Calculated properties

* NaLiTi$_2$S$_4$ (P2$_1$/m), superlattice with a 2 + 2 repeat: r2SCAN+rVV10 calculated band gap 0.00 eV
* TaNbTe$_4$ (P3m1), superlattice with a 2 + 2 repeat: r2SCAN+D3(BJ)-ATM density of states within about 0.4 eV of the Fermi level 0.722 states/eV per atom
* Ba$_2$ZrNbO$_6$ (P4/mmm), superlattice with a 1 + 1 repeat: r2SCAN formation energy -3.39 eV/atom
* HfPdRuCu (P4/mmm), superlattice with a 1 + 1 repeat: PET-OMAD-S (machine-learned potential) bulk modulus 183 GPa
* ZnCdS2 (P4/mmm), 1 + 1 superlattice: SevenNet-l3i5 (machine-learned potential) volume 19.0 Å³/atom
* MoW (P4/nmm), 2 + 2 superlattice: PET-OMAD-S (machine-learned potential) bulk modulus 278 GPa
* Ag$_4$InGa (C2/m), superlattice with a 2 + 2 repeat: HSEsol (remark: doubtful: the k-mesh, or the interpolation on it, may be too coarse) density of states within about 0.4 eV of the Fermi level 0.245 states/eV per atom
* YInO3 (P63/mmc): HSE06 calculated band gap 3.57 eV [measured: YInO3 (P63cm): band gap = 3.8 eV (powder, diffuse reflectance edge)]